Compound  Space group  Case  Method  Remark  Result  lab value
BaLa2Se3  P-3m1  -  PET-OMat-S (machine-learned potential)  -  Voigt–Reuss–Hill shear modulus 26.83 GPa; Young's modulus E in the Hill approximation 68.92 GPa; single-crystal elastic constant C11 87.06 GPa; single-crystal elastic constant C12 30.18 GPa; single-crystal elastic constant C13 42.11 GPa; single-crystal elastic constant C33 76.75 GPa  -
potassium tantalate  Fd-3m, #227  -  DFT (PBEsol)  -  atomic volume 15 A^3/atom  KTaO3 (Pm-3m): volume = 12.69 Å³/atom (298 K, diffraction)
Sr3CdSb2O9  P-3m1  -  hybrid DFT (HSE06)  -  atomic volume 14 A^3/atom  -
CsHTe  P2₁/m, #11  -  DFT (r2SCAN)  -  harmonic average of the effective mass of holes over crystal directions 0.847 m_0  -
ordered AlSb₀.₅P₀.₅  I-42d, #122  at 2 GPa  DFT (PBEsol)  -  median energy of optical transitions 3.969 eV  -
C₄Cr₂NbTa  P2/m, #10  -  PBEsol+SOC  -  mean density of states in a window of roughly ±0.2 eV centred on EF 0.532 states/eV per atom; largest local magnetic moment (spin contribution) 1.883 Bohr magnetons; maximum absolute site-resolved orbital moment m_orb 0.006 Bohr magnetons  -
Rb2Li2ZrS4  C222  C222 order with 50% unlike pairs  hybrid DFT (HSE06)  doubtful: it includes the strain energy of another functional's geometry  relative energy vs. the C222 ordering with 100% heteroatomic pairs -2.417 meV/atom  -
TaB  Cmcm  -  WC  -  mean density of states in a window of roughly ±0.2 eV centred on EF 0.211 states/eV per atom; mean magnitude of the group velocity on the Fermi surface 6.606 10⁵ m/s  -
Cd₄SeSn₃Te₆  C2/m, #12  on the lattice of Sn3Ge4SeTe6  vdW-DF-cx  -  mean density of states in a window of roughly ±0.4 eV centred on EF 0.194 states/eV per atom  -
Cu₅Sc  F-43m, #216  -  PET-MAD-S 1.6 (machine-learned potential)  without LO-TO splitting  highest optical phonon frequency at Γ 350 cm-1  -
SiGe  P-6m2  +1.5% biaxial strain in the (10-10) plane, other dimensions held  Hartree-Fock  -  computed lowest direct band-gap energy E_dir 6.747 eV  -
FeNi₂Ta  P4/mmm, #123  -  DFT (PBEsol)  -  unit-cell edge length a 3.558 Å; unit cell dimension c 3.744 Å; ρ 12.41 g/cm^3; average nearest-neighbor distance ⟨dNN⟩ 2.516 Å  -
cesium hexafluororhenate(IV)  P-3m1, #164  +0.75% biaxial strain in the (0001) plane  DFT (r2SCAN)  -  magnetic moment 0.3 μB/atom  -
Ba₂O₅Sc₂  P4/mmm, #123  at 6 GPa  hybrid DFT (HSE06)  doubtful  harmonic average of the effective mass of holes over crystal directions 1.119 m_0  -
K2NaGeOF5  I4mm  +0.75% biaxial strain in the (110) plane  DFT (PBEsol)  -  atomic volume 14 A^3/atom  -
Fe₂InY₂  Cmmm, #65  +0.8% biaxial strain in the (010) plane  hybrid DFT (HSE06)  -  computed band gap 0.0 eV  -
Br₆CaTi  R-3, #148  -  DFT (LDA)  -  enthalpy of formation -1.8 eV/atom  -
B₂F₂O₃Sn  P31m, #157  -  SevenNet-0 (machine-learned potential)  -  single-crystal elastic constant C44 15.19 GPa; polycrystalline Poisson's ratio ν (Hill average) 0.235; vL (polycrystal) 4.647 km s⁻¹; transverse sound velocity vt of the polycrystalline aggregate 2.735 km s⁻¹; θD from elastic constants 403.2 K  -
C₅H₄Br₂OS₂  C2/c, #15  -  r2SCAN+D3(BJ)  -  enthalpy of formation -0.2 eV/atom  -
Al₂CCe₂Ru₂  C2/m, #12  -  r2SCAN+SOC  -  mean density of states in a window of roughly ±0.2 eV centred on EF 1.371 states/eV per atom; largest local magnetic moment (spin contribution) 0.683 Bohr magnetons; maximum absolute site-resolved orbital moment m_orb 0.248 Bohr magnetons  -
tin monoxide  Pmn2₁, #31  -1.5% biaxial strain in the (100) plane, other dimensions held  HSE06+D3(BJ)  -  computed band gap 1.7 eV  unstrained SnO (P4/nmm): band gap = 0.7 eV (indirect, optical absorption)
Ca₃NP₂Sc  Immm, #71  -  MACE-MPA-0+D3(BJ) (machine-learned potential)  -  enthalpy of formation -1.3 eV/atom  -
BGa₄P₅  R3m, #160  at 3 GPa  DFT (r2SCAN)  -  harmonic average of the effective mass of holes over crystal directions 0.239 m_0  -
Y2Mn3FeSi4  P-4m2  +1.5% shear strain between [001] and [110]  PBEsol+DMFT  -  computed band gap 0.0 eV  -